| formula | symmetry | system | theory | volume per atom [A^3/atom] | experimental value |
|---|---|---|---|---|---|
| BaAl₂PbO₆ | R32 | pressure: 3 GPa | PBE | 11.5 | - |
| GeHfO₄ | Cmmm | - | PBEsol | 11.0 | GeHfO4 (I41/a): volume 10.34 Å³/atom (diffraction) |